Computed values

We ran DD-RSH-CAM on pyrochlore Lu2Ti2O7 (No. 227) (-0.5% strain applied along the [001] axis) and found that its calculated smallest valence-to-conduction band gap at the same k-point is 5.492 eV. We ran DFT (PBEsol) on rhombohedral ordered Cd0.75Hg0.25S0.75Se0.25 (No. 160) and found that its lowest ω_opt(Γ) (< 0 if imaginary) is 32.88 1/cm, its average lattice thermal conductivity at 300 K is 3.061 W/(m K), its in-plane (⊥ c) lattice thermal conductivity at 300 K is 2.942 W/(m K), its c-axis lattice thermal conductivity at 300 K is 3.297 W/(m K) and its average lattice thermal conductivity of the isotopically pure crystal at 300 K is 3.096 W/(m K). When rhombohedral CaSn2N2 (No. 166) is calculated with SevenNet-l3i5+D3(BJ) (machine-learned potential) (remark: doubtful: it relaxed to a cell whose proportions differ from the given one's by over 8%; without LO-TO splitting), the top zone-centre optical mode is 493 1/cm. When trigonal MgZn2As2 (No. 164) (fixed MgZn2P2 cell) is calculated with DFT (PBEsol) (remark: doubtful: the gap is so narrow that the bands may be crossed or inverted), the calculated electronic band gap is 0.08 eV. We ran PET-OMat-S (machine-learned potential) on Cd3ZnS4 (P3m1) and found that its heat of formation is -0.67 eV per atom. When ScZn3InO6 (R3m) is calculated with PBEsol+U, the calculated smallest valence-to-conduction band gap at the same k-point is 1.911 eV. When tetragonal PtZn3 (No. 123) is calculated with TPSS, the mean atomic volume is 14.2 Å³/atom. We ran DFT-LDA on tetragonal BaAu2BP (No. 107) and found that its mean atomic volume is 21.5 Å³/atom. We ran HSE06 hybrid DFT on monoclinic In2S3 (No. 12) (fixed Sn2S3 cell) and found that its calculated smallest valence-to-conduction band gap at the same k-point is 1.888 eV. Measurements on unstrained In2S3 (β, tetragonal, spinel type, I41/amd) find a smallest direct gap of 2.03 eV. When monoclinic TiVS4 (No. 10) is calculated with HSE06+D3(BJ), the DOS within ~0.2 eV of E_F is 0.081 states/eV per atom, the spin polarization near the Fermi level is 61.75 % and the maximum local spin moment is 1.070 μB. We ran DFT (PBEsol) on Cu2MnSnS4 (I-4) (remark: not the ground state) and found that its net spin moment is 0.62 μB/atom. Measurements on Cu2MnSnS4 (I-42m) find a saturation moment per atom of 0.5875 μB (in a saturating field, 1.4 K, vibrating-sample magnetometry). We ran GFN1-xTB (tight binding) on monoclinic ordered Zr0.5Ti0.5MoS4 (No. 8) (remark: doubtful: it relaxed to a cell whose proportions differ from the given one's by over 8%) and found that its mean atomic volume is 18.4 Å³/atom. When W2IrCu (I4/mmm) is calculated with r2SCAN meta-GGA, the DOS within ~0.2 eV of E_F is 1.021 states/eV per atom and the ⟨v_F⟩ is 3.300 10⁵ m/s. We ran PBEsol+DMFT on cubic TiAuGa (No. 216) and found that its largest paramagnetic-state d-shell local moment at long times is 0.011 μB and its max. d-shell μ_inst is 1.626 μB. We ran r2SCAN-L on TaNbCo4B4 (Cmmm) and found that its heat of formation is -0.50 eV per atom. When TiGeO4 (Cmmm) is calculated with DFT (PBEsol), the mean atomic volume is 10.0 Å³/atom. We ran DFT-LDA on tetragonal FePtNi (No. 107) (+1.6% (110) biaxial strain) and found that its DOS within ~0.2 eV of E_F is 0.927 states/eV per atom, its ⟨v_F⟩ is 3.587 10⁵ m/s, its spin polarization near the Fermi level is -30.61 %, its maximum local spin moment is 2.601 μB, its strain energy is 5.329 meV per atom and its mean in-plane normal stress in the tension-positive convention is 4.284 GPa. We ran GAM on cubic WSe3 (No. 204) and found that its mean atomic volume is 23.8 Å³/atom. We ran DFT (PBEsol) on rhombohedral ordered Ga0.6Al0.4As0.2Sb0.8 (No. 160) (-1.6% strain applied along the [0001] axis) and found that its mean atomic volume is 27.4 Å³/atom. We ran HSE06 hybrid DFT on trigonal GaBP2 (No. 156) and found that its heat of formation is -0.21 eV per atom. When stannite Cu2ZnGeSe4 is calculated with r2SCAN+rVV10, the mean atomic volume is 21.5 Å³/atom. In the lab, it shows a volume of 21.73 Å³/atom (diffraction). We ran HSE06 hybrid DFT on hexagonal MnP2 (No. 191) (remark: not the ground state) and found that its mean atomic volume is 15.1 Å³/atom. We ran MACE-MPA-0 (machine-learned potential) on Sr2Ni2Si5Ge (Amm2) and found that its mean atomic volume is 17.8 Å³/atom. We ran SG4 on trigonal Pb3Sn3S2Se4 (No. 164) (+0.75% strain applied along the [1-100] axis) and found that its lowest ω_opt(Γ) (< 0 if imaginary) is 33.52 1/cm.